When the Ni-Al compound NiAl₂ in Immm, orthorhombic is calculated with MACE-MPA-0 (machine-learned potential), the volume is 13 Å³/atom.

We ran PBEsol on the La-Cu-Pt compound LaCu₃Pt₂ in P6/mmm, hexagonal and found that its volume is 16 Å³/atom.

We ran PBEsol on the Au-Cu-Sn compound Au₃CuSn₄ in C2/m, monoclinic and found that its volume is 21 Å³/atom.

When EuGe2-type CaSi2 in P-3m1 is calculated with PBE, the volume is 22 Å³/atom. As measured, it has a volume of 22.25 Å³/atom (diffraction).

We ran PET-MAD-S 1.6 (machine-learned potential) on In4Al2As5N in Cm and found that its volume is 24 Å³/atom.

We ran PW91 on Ti₃SiO₈ in C222, orthorhombic and found that its volume is 11 Å³/atom.

When the Cu-Zn compound CuZn₃ in P6₃/mmc, hexagonal is calculated with PBE, the volume is 14 Å³/atom.

When SnPbPBr in P2/m is calculated with PBEsol, the volume is 27 Å³/atom.

When the gallium aluminum sulfide GaAlS₃ in Cc, monoclinic is calculated with PET-MAD-S 1.6 (machine-learned potential), the volume is 22 Å³/atom.

When Ti2Pt2SnPb in P-4m2 is calculated with PBEsol, the volume is 20 Å³/atom.

When In2AlP2Sb in I4mm is calculated with r2SCAN, the volume is 23 Å³/atom.

We ran PBEsol on MgTa2O6 in P42/mnm and found that its volume is 11 Å³/atom. In the lab, it shows a volume of 11.38 Å³/atom (diffraction).

We ran PBEsol on the zirconium carbide Zr₃C in P6₃22, hexagonal and found that its volume is 18 Å³/atom.

When InGa₂AsP₂ in Cc, monoclinic is calculated with GFN1-xTB (tight binding), the volume is 24 Å³/atom.

When the hafnium oxide HfO₂ in P4₂/nmc, tetragonal is calculated with r2SCAN, the volume is 11 Å³/atom. Measurements on HfO2 (P21/c) find a volume of 11.53 Å³/atom (diffraction).

When Zn5Se4Te in I-4m2 is calculated with PBEsol, the volume is 23 Å³/atom.

We ran PBE on NaLi₃Sb₂Nb₂O₁₂ in R3, rhombohedral and found that its volume is 11 Å³/atom.

We ran PET-MAD-S 1.6+D3(BJ) (machine-learned potential) on B₄Sb₃P in P-43m, cubic and found that its volume is 16 Å³/atom.

When the scandium indium nitride Sc₄InN₅ in C2/m, monoclinic is calculated with PBEsol, the volume is 11 Å³/atom.

When IrNiCu in P3m1 is calculated with SCAN, the volume is 12 Å³/atom.

We ran PBE on the gallium aluminum arsenide GaAlAs₂ in Pmn2₁, orthorhombic and found that its volume is 24 Å³/atom.

We ran BLYP on the Ru-Al compound Ru₂Al₃ in I4/mmm, tetragonal and found that its volume is 15 Å³/atom.

We ran SevenNet-0 (machine-learned potential) on the Al-In compound AlIn in P4/mmm, tetragonal and found that its volume is 22 Å³/atom.

We ran PET-OMat-S (machine-learned potential) on β-Li₃Sb and found that its volume is 18 Å³/atom. In the lab, it shows a volume of 17.64 Å³/atom (diffraction).